Simulation summary

orthorhombic AgCd2GaS4 (No. 31) was studied in revTPSS, where its lattice parameter a equals 8.206 Å, its b-axis lattice constant equals 6.953 Å and its unit-cell edge length c equals 6.638 Å. Measurements on AgCd2GaS4 (Pmn21) find a = 8.139, b = 6.939, c = 6.601 Å (293 K, diffraction, on the paper's own axes).
orthorhombic Rb2AgVS4 (No. 70) was studied in BEEF-vdW, where its lattice parameter a equals 5.922 Å, its b-axis lattice constant equals 13.766 Å and its unit-cell edge length c equals 23.851 Å. Experimentally, it has a = 5.82, b = 13.359, c = 23.184 Å (diffraction, on the paper's own axes).
LaAu2Ge2 (I4/mmm) was studied in RPBE, where its lattice parameter a equals 4.538 Å and its unit-cell edge length c equals 10.689 Å. Experiment gives it a = 4.422, c = 10.45 Å (ThCr2Si2-type tetragonal, 300 K, powder XRD).
LiBH4 (Pnma) was studied in DFT (PBEsol), where its lattice parameter a equals 7.130 Å and its unit-cell edge length c equals 6.531 Å.